{"formula": "tetragonal TiSnO3", "xc": "r2SCAN", "average volume per atom [Å^3/atom]": 13}
{"formula": "CsInO2", "sg": "R-3m", "xc": "r²SCAN+D4", "minimum optical phonon frequency ω_min at the Γ point (imaginary modes negative) [cm⁻¹]": 59.07, "average electronic part of the relative permittivity": 4.200, "mean long-wavelength refractive index": 2.050, "birefringence Δn (ne − no)": -0.092}
{"formula": "Al2NP", "sg": "P3m1, No. 156", "case": "at 4.5 GPa", "xc": "mBEEF", "average volume per atom [Å^3/atom]": 14}
{"formula": "C11b PdTi2", "xc": "r²SCAN+rVV10", "DOS within ~0.2 eV of EF [states/eV per atom]": 0.578, "average Fermi velocity [10⁵ m/s]": 4.475}
{"formula": "MgKRbGeO4", "sg": "I-4, No. 82", "xc": "LDA", "elastic constant C44 [GPa]": 20.41, "maximum zone-centre vibrational frequency of the computational cell [cm⁻¹]": 760.5, "E_mix (ref. K2MgGeO4 and Rb2MgGeO4, both I-4) [meV per atom]": 14.59, "Poisson's ratio (Hill)": 0.356, "polycrystalline longitudinal sound velocity [km s⁻¹]": 4.819, "aggregate shear-wave velocity VS [km s⁻¹]": 2.280}
{"formula": "ZnSnS2", "sg": "R-3m, No. 166", "xc": "LDA", "remark": "without LO-TO splitting", "highest phonon wavenumber at q = 0 (without LO–TO splitting) [cm⁻¹]": 260}
{"formula": "Pt2CuLi", "sg": "Fm-3m", "xc": "BEEF-vdW", "formation enthalpy [eV per atom]": -0.3}
{"formula": "AgH4MoNS4", "sg": "I-4, No. 82", "xc": "rVV10", "calculated bandgap [eV]": 1.2}
{"formula": "TaHfSi2O7", "sg": "C2, No. 5", "xc": "r2SCAN", "formation enthalpy [eV per atom]": -2.8}
{"formula": "PdAuAgSn", "sg": "I-4m2", "xc": "LDA (VWN)", "DOS within ~0.2 eV of EF [states/eV per atom]": 0.408, "average Fermi velocity [10⁵ m/s]": 8.178}
{"formula": "WMoSi2C4", "sg": "P3m1, No. 156", "xc": "BLYP", "formation enthalpy [eV per atom]": 0.1}
{"formula": "ZrScMg", "sg": "P3m1, No. 156", "xc": "PET-MAD-S 1.6 (machine-learned potential)", "average volume per atom [Å^3/atom]": 24}
{"formula": "MgIn2GeN4", "sg": "I-4", "xc": "PBEsol", "formation enthalpy [eV per atom]": -0.3}
{"formula": "Zn4MgSe4Te", "sg": "Cm, No. 8", "xc": "PET-OMAD-S (machine-learned potential)", "formation enthalpy [eV per atom]": -0.7}
{"formula": "Tl3TeBr", "sg": "C2/m, No. 12", "case": "on the lattice of Tl3TeCl", "xc": "r²SCAN+rVV10", "minimum optical phonon frequency ω_min at the Γ point (imaginary modes negative) [cm⁻¹]": 14.76}
{"formula": "HfPdCuIn", "sg": "F-43m", "case": "+1.5% biaxial strain in the (110) plane", "xc": "PBEsol", "minimum optical phonon frequency ω_min at the Γ point (imaginary modes negative) [cm⁻¹]": 98.74}
{"formula": "WMo2", "sg": "Cmmm", "xc": "HISS", "DOS within ~0.2 eV of EF [states/eV per atom]": 0.361}
{"formula": "NiPb2F6", "sg": "P-3, No. 147", "case": "on the lattice of Sn2NiF6", "xc": "r²SCAN+rVV10", "maximum spin magnetic moment on a single atom [μB]": 1.748}
{"formula": "ZnAl2O4 spinel", "sg": "Fd-3m", "case": "-2.25% uniaxial strain along [111]", "xc": "r²SCAN+D3(BJ)", "minimum optical phonon frequency ω_min at the Γ point (imaginary modes negative) [cm⁻¹]": 196.1, "average electronic part of the relative permittivity": 3.207, "mean long-wavelength refractive index": 1.791, "birefringence Δn (ne − no)": -0.015, "observed": "unstrained ZnAl2O4 (gahnite (spinel), Fd-3m): refractive index = 1.805 (at 589 nm, natural mineral)"}
{"formula": "In2SbTe", "sg": "P4/mmm, No. 123", "case": "on the lattice of Sc2SbTe", "xc": "HSE06", "DOS within ~0.2 eV of EF [states/eV per atom]": 0.208, "average Fermi velocity [10⁵ m/s]": 13.82}
{"formula": "PbGe3O8", "sg": "Cmmm, No. 65", "xc": "vdW-DF", "remark": "doubtful: it includes the strain energy of another functional's geometry", "formation enthalpy [eV per atom]": -1.2}
{"formula": "BaMg3SnN4", "sg": "Cm", "xc": "PBEsol", "average volume per atom [Å^3/atom]": 15}
{"formula": "LuZrTi2P2", "sg": "I4mm", "case": "+0.75% biaxial strain in the (001) plane", "xc": "PBEsol+DMFT", "largest long-lived d-shell local moment in the paramagnetic state [μB]": 0.249, "highest instantaneous on-site magnetic moment of the d electrons [μB]": 1.646, "quasiparticle mass enhancement 1/Z": 1.196}
{"formula": "ZnScGaSe3Te", "sg": "P1", "xc": "r2SCAN", "ρ [g cm⁻³]": 4.577, "avg. NN distance rNN [Å]": 2.479, "lattice parameter along the a axis [Å]": 5.908, "b [Å]": 6.045, "unit-cell parameter c [Å]": 6.886, "Sc-site bond length averaged over the 4 nearest neighbours [Å]": 2.639}
{"formula": "FrYO2", "sg": "P63/mmc", "xc": "HSE06", "formation enthalpy [eV per atom]": -2.6}
{"formula": "TiCu5", "sg": "Cmmm", "case": "on the lattice of TiPt5", "xc": "vdW-DF-C09", "DOS within ~0.2 eV of EF [states/eV per atom]": 0.896}
{"formula": "Mg4Na2Cs2As3P", "sg": "I4mm, No. 107", "xc": "PBEsol", "formation enthalpy [eV per atom]": -0.6}
{"formula": "wurtzite indium mononitride", "xc": "LDA", "remark": "without LO-TO splitting", "highest phonon wavenumber at q = 0 (without LO–TO splitting) [cm⁻¹]": 579, "observed": "InN (F-43m): highest zone-centre phonon = 457 cm⁻¹ (film, Raman scattering)"}
{"formula": "PbSr4Te4Se", "sg": "Cm, No. 8", "xc": "PBEsol", "remark": "doubtful", "reciprocal of the direction-averaged inverse hole effective mass [m_e]": 0.297}
{"formula": "Rb3KCl4F4", "sg": "Amm2, No. 38", "case": "+5.4% shear strain between [001] and [100]", "xc": "HSE06", "calculated lowest direct bandgap [eV]": 4.784, "strain energy [meV per atom]": 0.648, "shear stress τ [GPa]": 0.155}
{"formula": "Ba2OS", "sg": "R-3m", "xc": "r2SCAN", "average volume per atom [Å^3/atom]": 27}
{"formula": "Zn2NaCsSb2", "sg": "P-3m1, No. 164", "xc": "r2SCAN", "minimum optical phonon frequency ω_min at the Γ point (imaginary modes negative) [cm⁻¹]": 39.79}